DFT results

With r2SCAN+U, we obtain for triclinic AgCu6VMo5O24 in P1 a V/N of 13.9 Å³/atom.

Calculations on monoclinic Li4Co3Ti3Sb2O16 in Cm with r2SCAN+U+rVV10 yield a V/N of 10.5 Å³/atom.

With r²SCAN, we obtain for tetragonal Y2PPo in I4_1/amd a V/N of 27.4 Å³/atom.

Calculations on orthorhombic TiTa3 in Amm2 with r²SCAN yield a V/N of 17.8 Å³/atom.

With r²SCAN, we obtain for VMo2O6 in P42/mnm a V/N of 10.6 Å³/atom.

With r²SCAN, we obtain for MgTe in F-43m a V/N of 33.8 Å³/atom. In the lab, MgTe (P63mc) shows a volume of 32.42 Å³/atom (diffraction).

With r²SCAN, we obtain for triclinic Ca2V2O7 in P-1 a V/N of 13.1 Å³/atom.

Calculations on cubic Cu7Zn9 in Pm-3m with r²SCAN yield a V/N of 12.6 Å³/atom.

Calculations on LaZnSbO in P4/nmm with r²SCAN yield a V/N of 21.5 Å³/atom.

With r2SCAN+rVV10, we obtain for tetragonal AgHg2GaTe4 in I-42m a V/N of 32.5 Å³/atom.

Calculations on LiIr in P-6m2 with r²SCAN yield a V/N of 13.2 Å³/atom. Measurements on it find a volume of 13.36 Å³/atom (diffraction).

Calculations on orthorhombic SrPtZn in Pnma with r²SCAN yield a V/N of 21.7 Å³/atom.